Formula & Space group & Theory & Result & expt. \\
\hline
Cs$_{4}$SnSeCl$_{4}$ & C2/m, monoclinic & r2SCAN+rVV10 & density 3.75 g/cm³; cohesive energy 3.33 eV/atom & - \\
SrCa$_{5}$Sn$_{3}$ & Cccm, orthorhombic & DFT-PBE & calculated band gap 0.56 eV & - \\
B$_{4}$O$_{5}$F$_{2}$ & Cmc2$_{1}$, orthorhombic & DD-r2SCANH & calculated band gap 13.52 eV & - \\
MgSb$_{2}$O$_{6}$ & P4$_{2}$/mnm, tetragonal & DFT (r2SCAN) & net moment 0.00 μB per atom & - \\
LiVTc$_{2}$O$_{6}$ & Pnnm, orthorhombic & r2SCAN+U & density 5.77 g/cm³; energy above competing phases 59 meV/atom & - \\
KNa2AuO2 & Pnnm & DFT (r2SCAN) & volume 17.9 Å³ per atom & volume = 18.71 Å³/atom (diffraction) \\
alpha-LaB$_{3}$O$_{6}$ & - & hybrid DFT (HSE06) & calculated band gap 7.40 eV & - \\
NaCu$_{4}$FeO$_{8}$ & F$\bar{4}$3m, cubic & DFT (r2SCAN) & net moment 0.21 μB per atom & - \\
NiPdPt2O6 & Cmmm & r2SCAN+U & calculated band gap 1.07 eV & - \\
SrCrO$_{4}$ & I4$_{1}$/amd, tetragonal & DFT-PBE & volume 16.0 Å³ per atom & SrCrO4 (P21/c): volume = 14.26 Å³/atom (diffraction) \\
Li$_{3}$AuS$_{2}$ & Ibam, orthorhombic & HSE06+D3 & calculated least direct gap 2.47 eV; density 4.96 g/cm³; energy above competing phases -7 meV/atom & - \\
Cs$_{5}$AuAs$_{2}$ & R$\bar{3}$m, rhombohedral & r2SCAN+rVV10 & energy of formation -0.57 eV per atom & - \\
LaMnOTe & P2$_{1}$/m, monoclinic & r2SCAN+rVV10 & volume 20.8 Å³ per atom & - \\
K$_{3}$Rh$_{6}$Ge$_{2}$Sb$_{4}$ & I4/mmm, tetragonal & DFT-PBEsol & energy of formation -0.45 eV per atom & - \\
EuInBS$_{4}$ & Ama2, orthorhombic & r2SCAN+rVV10 & volume 21.1 Å³ per atom & - \\
Sr2ZnSb2 & Pmmn & DFT (r2SCAN) & calculated least direct gap 0.08 eV & - \\